vdW-DF-cx run on Mg2AgAlTe4 in I-42m, -1% biaxial strain in the (100) plane finished: electron effective mass = 0.15 m₀
r²SCAN run on Ni5AuIn2 in I4/mmm, on the lattice of CoNi5In2 finished: C13 = 188.9 GPa, C33 = 264.6 GPa, C44 = 122.1 GPa, largest on-site spin moment = 0.314 μB, Poisson's ratio (Hill) = 0.335, polycrystalline longitudinal sound velocity = 5.338 km s⁻¹
r²SCAN run on Bi2Si2O7 in C2/m, -0.5% biaxial strain in the (001) plane finished: electron effective mass = 0.70 m₀
r2SCAN+rVV10 run on TcCuF6 in R-3, +1.5% biaxial strain in the (0001) plane (remark: doubtful: the average over energy may be far from the value at the Fermi level itself, and can even change the other way) finished: near-Fermi-level density of states (DOS, window half-width ≈ 0.2 eV) = 1.515 states/eV per atom
PBEsol run on Hf2Ge in I4/mcm, +1% uniaxial strain along [001] finished: computed electronic band gap = 0.00 eV [lab value: unstrained Hf2Ge (I4/mcm): band gap = 0 eV (metallic, no gap)]
PET-OMat-S (machine-learned potential) run on hexagonal VB2, -0.8% biaxial strain in the (0001) plane finished: energy relative to the unstrained structure = 2.267 meV atom⁻¹, mean in-plane normal stress in the tension-positive convention = -5.831 GPa
HSE06+D3(BJ) run on N2Te3O in Cc finished: computed electronic band gap = 0.00 eV
r²SCAN run on Pd5Ag2As in I4/mmm, -0.75% biaxial strain in the (110) plane finished: length of lattice vector a = 4.222 Å, length of lattice vector c = 14.01 Å, theoretical density = 10.94 g/cc, mean distance to the closest neighbouring atom = 2.698 Å, shortest As–neighbor distance in the first coordination shell = 2.658 Å, maximum first-shell bond length around arsenic = 3.016 Å
TPSS run on Ti6MoFe in I4/mmm (remark: doubtful: it includes the strain energy of another functional's geometry) finished: E_form = -0.07 eV/atom
HSE06+D3 run on HfS2Br2 in C2/m, +4.5% biaxial strain in the (001) plane, other dimensions held (remark: doubtful: two programs disagree under rev-vdW-DF2) finished: energy relative to the unstrained structure = 28.02 meV atom⁻¹
rev-vdW-DF2 run on Y2Sc2O in P4/mmm, at 4 GPa finished: near-Fermi-level density of states (DOS, window half-width ≈ 0.2 eV) = 1.043 states/eV per atom
HSE06 run on Ga4Al2As3Sb3 in P3m1, -1.5% biaxial strain in the (0001) plane finished: computed electronic band gap = 0.46 eV
r²SCAN run on Ti4Mo in R-3m finished: computed electronic band gap = 0.00 eV
PBEsol run on Ni10HgAu in C2/m finished: atomic volume = 11.7 Å³/atom
WC run on Rb2MnF6 in P6_3mc, no spin (remark: doubtful: it includes the strain energy of another functional's geometry) finished: E − EFM (FM-initialized reference) = 2010 meV per Mn atom
PBEsol run on ordered Hf0.2Ti0.8C in R-3m, -1.5% uniaxial strain along [11-20] finished: near-Fermi-level density of states (DOS, window half-width ≈ 0.2 eV) = 0.151 states/eV per atom, energy relative to the unstrained structure = 3.442 meV atom⁻¹, σ (uniaxial, tension positive) = -6.939 GPa